DFT results

formula & space group & case & method & remark & result & lab value \\
\hline
HfTa₄Nb₂C₇ & C2/m & neutral carbon vacancy (next to 2 Hf, 1 Nb and 3 Ta), 28-atom supercell & HSE06 & - & N(E) within ~0.4 eV of EF 0.274 states/eV per atom & - \\
Pt₂AuCu & P6₃/mmc & - & HSE06 & - & N(E) within ~0.4 eV of EF 0.363 states/eV per atom & - \\
ErCuAl & P-62m & - & PBEsol & - & cell length a 6.937 angstrom; unit-cell parameter c 3.961 angstrom; volumetric mass density 7.779 g/cm3; mean NN distance 2.701 angstrom; smallest interatomic separation 2.566 angstrom & a = 6.976, c = 4.016 Å (296 K, X-ray diffraction) \\
dimagnesium silicate (Mg₂SiO₄) & Cmc2₁ & cobalt replacing magnesium (6-fold site), Co doping level: 12.5% & AM05+U & - & total magnetization of the cell 3 μB; maximum spin magnetic moment on a single atom 2.733 μB & - \\
Y2Ge2Bi & P4/mbm & neutral Ge vacancy, 30-atom cell & HSEsol & - & N(E) within ~0.4 eV of EF 0.404 states/eV per atom & - \\
Na₂Tl₆TeBr₇ & Cm & pair in the middle configuration & PBEsol & - & binding energy Eb of the defect pair (negative for attraction) -0.350 eV & - \\
NiAl7 & Fm-3m & Zn substituting for Al (next to 12 Al), 1 in 28 & HSE06 & - & N(E) within ~0.4 eV of EF 0.366 states/eV per atom & - \\
Ga5AlAs2Sb4 & Cm & neutral Sb vacancy (site 4 of 4), 36-atom cell, from the pure elements & SevenNet-l3i5 (machine-learned potential) & - & formation energy E_f 2.1 eV & - \\
In8P7Sb & R3m & neutral In vacancy (site 7 of 8), 48-atom cell & HSE06 & doubtful & total magnetization of the cell 0.500 μB; maximum spin magnetic moment on a single atom 0.084 μB & - \\
CoAu8 & I4/mmm & (100) surface, 4.3 Å film & PBEsol & not the ground state; doubtful & N(E) within ~0.2 eV of EF 0.670 states/eV per atom; spin polarization near the Fermi level -48.00 %; maximum spin magnetic moment on a single atom 1.993 μB & - \\
TiVRuSn & F-43m & - & r2SCAN+D3(BJ) & - & formation enthalpy -0.5 eV atom⁻¹ & - \\
Zr₃Ti₂Ag & P4/mmm & (110) facet, 8.7 Å thin film & r2SCAN+SOC & - & N(E) within ~0.2 eV of EF 1.385 states/eV per atom & - \\